Computed values

Calculations on Ta4Co7Ni in C2/m with PET-OMat-S (machine-learned potential) yield a mean atomic volume of 12.7 Å3/atom. With MACE-MPA-0+D3(BJ) (machine-learned potential), we obtain for Y3Si6N11 in #100 (uniaxial strain ε = +2% along [001]) a mean atomic volume of 11.9 Å3/atom. With DFT-PBEsol, we obtain for lanthanum lutetium oxide in #194 (P = 4 GPa) a mean atomic volume of 15.4 Å3/atom. With rigid-ion Morse (force field), we obtain for SrCaTi2O6 in Cmcm (-0.75% biaxial strain in the (010) plane) a mean atomic volume of 11.6 Å3/atom. With DFT-PBEsol, we obtain for Ga2AlSb3 in Pm (-1% uniaxial strain along [001]) a mean atomic volume of 28.6 Å3/atom. Calculations on TaNbNi6 in Pmm2 (-0.75% biaxial strain in the (100) plane) with DFT-PBE yield a mean atomic volume of 12.3 Å3/atom. Calculations on WMo2TaTe8 in Pm with PBE+D3(BJ) yield a mean atomic volume of 24.3 Å3/atom. With DFT-PBE, we obtain for the yttrium scandium titanium oxide Y2ScTiO6 in #87 a mean atomic volume of 12.0 Å3/atom. Calculations on ordered LaSb0.25As0.75 in #221 with AM05 yield a mean atomic volume of 30.1 Å3/atom. With DFT-PBE, we obtain for the potassium yttrium zinc phosphide KYZn6P5 in #107 a mean atomic volume of 19.5 Å3/atom. With MACE-MPA-0 (machine-learned potential), we obtain for nickel diantimonide in #58 ((001) in-plane biaxial strain of -1.2%) a mean atomic volume of 21.3 Å3/atom. Experiment gives unstrained NiSb2 (Pnnm) a volume of 20.95 Å³/atom (diffraction). With DFT-PBEsol, we obtain for TaNb3Si3Ge in #6 (uniaxial strain ε = +1.2% along [001]) a mean atomic volume of 16.0 Å3/atom. With MACE-MPA-0 (machine-learned potential), we obtain for TaCoAl in Cmmm (at 3 GPa) (remark: doubtful: it relaxed to a cell whose proportions differ from the given one's by over 8%) a mean atomic volume of 14.0 Å3/atom. With DFT-PBEsol, we obtain for the ruthenium cobalt nickel silicide RuCo2NiSi8 in #123 (P = 4 GPa) a mean atomic volume of 12.9 Å3/atom. Calculations on zinc-blende cadmium sulphide ((110) in-plane biaxial strain of -0.5%) with DFT-PBEsol yield a mean atomic volume of 24.7 Å3/atom. Experimentally, unstrained CdS (F-43m) has a volume of 24.81 Å³/atom (diffraction). Calculations on Janus PtSSe in P3m1 (+2.4% biaxial strain in the (0001) plane) with PBE+D3(BJ) yield a mean atomic volume of 18.6 Å3/atom. Calculations on CdZnSSe in #156 ((0001) in-plane biaxial strain of -1.2%) with DFT-PBE yield a mean atomic volume of 24.4 Å3/atom. With DFT (LDA), we obtain for the lead bismuth tin oxide PbBi2SnO6 in #146 a mean atomic volume of 15.1 Å3/atom. Calculations on Ge11C in #8 with GFN1-xTB (tight binding) yield a mean atomic volume of 22.3 Å3/atom. Calculations on germanium with DFT-PBEsol yield a mean atomic volume of 23.5 Å3/atom. In experiments on Ge (Fd-3m), the volume is 22.63 Å³/atom (298 K, diffraction). With revTPSS, we obtain for cubic PbTiO3 in Pm-3m a mean atomic volume of 12.3 Å3/atom. Measurements on PbTiO3 (P4mm) find a volume of 12.66 Å³/atom (90 K, diffraction). With MACE-MPA-0 (machine-learned potential), we obtain for the zinc bismuth sulfide Zn4Bi2S in #123 a mean atomic volume of 25.5 Å3/atom. Calculations on the zirconium tungsten carbide Zr4WC5 in #166 with DFT-PBEsol yield a mean atomic volume of 12.1 Å3/atom. Calculations on tetragonal LaC2 in I4/mmm with DFT-r2SCAN yield a mean atomic volume of 17.1 Å3/atom. Measurements on it find a volume of 16.95 Å³/atom (diffraction). Calculations on the copper manganese antimonide CuMnSb in #119 ((001) in-plane biaxial strain of +2%) with DFT-PBE yield a mean atomic volume of 19.2 Å3/atom. With MACE-MPA-0+D3(BJ) (machine-learned potential), we obtain for hafnium orthosilicate in #216 a mean atomic volume of 23.3 Å3/atom. In experiments on HfSiO4 (I41/amd), the volume is 10.73 Å³/atom (diffraction). With DFT (LDA), we obtain for Bi2Te3 in R-3m a mean atomic volume of 32.9 Å3/atom. Measurements on it find a volume of 33.95 Å³/atom (diffraction). With DFT-PBEsol, we obtain for Hg2SnSe2Te in Imm2 a mean atomic volume of 25.3 Å3/atom. Calculations on ordered Si0.5Ge0.5 in #8 (P = 1 GPa) with DFT-PBE yield a mean atomic volume of 21.8 Å3/atom. With DFT-PBEsol, we obtain for MnMg3SeTe3 in #38 (P = 4 GPa) a mean atomic volume of 28.2 Å3/atom. Calculations on ordered AlAs0.75Sb0.25 in #25 with DFT (LDA) yield a mean atomic volume of 23.7 Å3/atom. Calculations on Al2GeSiO7 in Cm with SevenNet-0+D3(BJ) (machine-learned potential) yield a mean atomic volume of 10.6 Å3/atom.